At the r2SCAN+rVV10 level, CsYHgSe3 (Cmcm) shows a computed least direct gap of 1.84 eV and a computed band gap with spin-orbit coupling of 1.76 eV. As measured, CsYHgSe3 (Cmcm) has a band gap of 2.54 eV (single crystal, (001) face, single-crystal optical absorption).
According to HSE06 hybrid DFT, tetragonal BaK2GeO4 (I-4) has a computed least direct gap of 4.58 eV and a computed band gap with spin-orbit coupling of 4.49 eV.
According to HSE06 hybrid DFT, Na2ErBiS4 (P2/m) (remark: 4f levels left out) has a computed least direct gap of 2.90 eV.
At the HSE06 hybrid DFT level, K2SrZrSe4 (P2/m) shows a computed least direct gap of 1.57 eV and a computed band gap with spin-orbit coupling of 1.51 eV.
According to HSE06 hybrid DFT, orthorhombic LaBO3 (Cmcm) has a computed least direct gap of 6.49 eV and a computed band gap with spin-orbit coupling of 6.45 eV.
According to HSE06 hybrid DFT, tetragonal OsRa3O6 (I4/m) has a computed least direct gap of 1.04 eV.
According to HSE06 hybrid DFT, tetragonal AgCl2F2 (P4/mbm) has a computed least direct gap of 2.40 eV.
At the HSE06 hybrid DFT level, monoclinic AlRb3F6 (C2/m) shows a computed least direct gap of 8.62 eV and a computed band gap with spin-orbit coupling of 8.52 eV.
At the r2SCAN+rVV10 level, triclinic C12H8Br2N4Ni (P-1) shows a computed least direct gap of 2.15 eV.
At the HSE06 hybrid DFT level, monoclinic SnSr5Se6 (C2/m) shows a computed least direct gap of 2.98 eV, a computed band gap with spin-orbit coupling of 2.68 eV and a computed least direct gap with spin-orbit coupling of 2.96 eV.
At the r2SCAN+rVV10 level, cubic EuNaRb2Cl6 (Fm-3m) shows a computed least direct gap of 0.53 eV.
According to r2SCAN+rVV10, monoclinic FeYCsS3 (P2_1/m) has a computed least direct gap of 0.36 eV.
According to HSE06 hybrid DFT, triclinic C8H11Cl2O2PPd (P-1) has a computed least direct gap of 3.85 eV and a computed band gap with spin-orbit coupling of 3.81 eV.
According to HSE06 hybrid DFT, trigonal BaRuAs2O8 (P-3) has a computed least direct gap of 1.93 eV.
At the HSE06 hybrid DFT level, rhombohedral CrPuB2O6 (R-3) shows a computed least direct gap of 3.18 eV.
According to HSE06 hybrid DFT, triclinic C10H18N2O2 (P-1) has a computed least direct gap of 5.74 eV and a computed band gap with spin-orbit coupling of 5.74 eV.